DFT results

Pd2Ga3 (P-3m1); rMS-RPBEl; DOS near E_F (about ±0.2 eV) 0.278 states/eV per atom
ordered In1.5Ga0.5S2Te (Cm); DFT (LDA); DOS near E_F (about ±0.2 eV) 0.097 states/eV per atom
Ti2WNi (Fm-3m), uniaxially strained by +1.5% along [001]; TM; DOS near E_F (about ±0.2 eV) 0.498 states/eV per atom; average electron speed at the Fermi level 3.032 10⁵ m/s; strain energy 1.853 meV/atom; uniaxial normal stress (compression negative) 2.911 GPa
D03 triiron silicide, uniaxially strained by -1.6% along [001]; LDA (VWN); DOS near E_F (about ±0.2 eV) 0.930 states/eV per atom; average electron speed at the Fermi level 2.150 10⁵ m/s; spin polarisation near the Fermi level 3.68 %; highest spin moment of any atom 2.487 Bohr magnetons [lab value: unstrained Fe3Si (DO3 ordered, Fm-3m): ordered moment 1.35 μB (for Fe, polarized neutron diffraction)]
IrCoSi2 (Pmn21), on the lattice of IrPdSi2; SCAN; DOS near E_F (about ±0.2 eV) 0.745 states/eV per atom
V6CN2 (P-31m); HISS+SOC; DOS near E_F (about ±0.2 eV) 0.291 states/eV per atom
SnTiSSe3 (P3m1); optB88-vdW; DOS near E_F (about ±0.2 eV) 0.129 states/eV per atom
BaSr2SnC (P4/mmm); LAK; DOS near E_F (about ±0.2 eV) 0.770 states/eV per atom
WVSiGe (Pmm2); vdW-DF-cx; DOS near E_F (about ±0.2 eV) 0.658 states/eV per atom
La2PtMgN (P4/mmm); hybrid DFT (HSE06); DOS near E_F (about ±0.2 eV) 0.429 states/eV per atom; G_Hill 46.82 GPa; Young's modulus (Voigt–Reuss–Hill average) 119.8 GPa; C11 153.2 GPa; C12 66.59 GPa; C13 53.10 GPa
PtNO2F6 (Cmmm), under 3 GPa pressure; DFT (LDA); DOS near E_F (about ±0.2 eV) 0.692 states/eV per atom; spin polarisation near the Fermi level -54.34 %; highest spin moment of any atom 0.448 Bohr magnetons
Sc2VZn (P4/mmm); r²SCAN+rVV10 (remark: not the ground state; doubtful); DOS near E_F (about ±0.2 eV) 1.025 states/eV per atom; average electron speed at the Fermi level 2.620 10⁵ m/s
MnWB4 (Immm); DFT-PBEsol; DOS near E_F (about ±0.2 eV) 0.497 states/eV per atom; spin polarisation near the Fermi level 19.59 %; highest spin moment of any atom 2.545 Bohr magnetons
MgPt5As (P4/mmm); DFT (r2SCAN); DOS near E_F (about ±0.2 eV) 0.398 states/eV per atom
Bi2AsN (P4/mmm), in the Y2AsN lattice; DFT-PBEsol; DOS near E_F (about ±0.2 eV) 0.256 states/eV per atom; average electron speed at the Fermi level 6.302 10⁵ m/s
Zn2Sc2Zr (I4/mmm), in the Mg2Sc2Zr lattice; AM05; DOS near E_F (about ±0.2 eV) 1.024 states/eV per atom